First-principles data

Crystal; Symmetry; Case; Method; Result; measured
C18H10F2N2O4; P-1, no. 2; at 1 gigapascals; HSE06+D3(BJ); volume 9.5 Å³ per atom; C18H10F2N2O4 (P-1) at ambient pressure: volume = 10.92 Å³/atom (293 K, diffraction)
β-O; R-3m; -; TPSSh; magnetic moment 1.00 μB per atom; -
InSiO3; P-31m, no. 162; -3% strain along [1-100], no Poisson relaxation; PET-OMAD-S (machine-learned potential); "energy relative to the unstrained cell 8.810 meV/atom; uniaxial stress, positive in tension -7.095 GPa"; -
TaCo3B2; P6/mmm, no. 191; -; GGA-PBEsol; "elastic constant C33 473.4 GPa; elastic constant C44 203.3 GPa; Poisson's ratio (Hill average) 0.258; longitudinal speed of sound in a polycrystal 7.041 km/s; transverse speed of sound in a polycrystal 4.024 km/s; elastic Debye temperature 626.6 K"; -
Ag2ZnSiTe4; I-4, no. 82; -; HSE06; "lattice constant a 6.343 Å; lattice constant c 11.96 Å; density 5.659 g/cm³; mean distance to the nearest neighbour 2.615 Å"; -
K2BaMnV2O8; P-3m1; -; r²SCAN; volume 14.8 Å³ per atom; volume = 15.02 Å³/atom (293 K, diffraction)
RuPt2AgRh4; R-3m, no. 166; -; MACE-MPA-0 (machine-learned potential); formation energy 0.32 eV per atom; -
AlB2N2P; P3m1, no. 156; at 6 gigapascals; MACE-MPA-0 (machine-learned potential); volume 9.4 Å³ per atom; -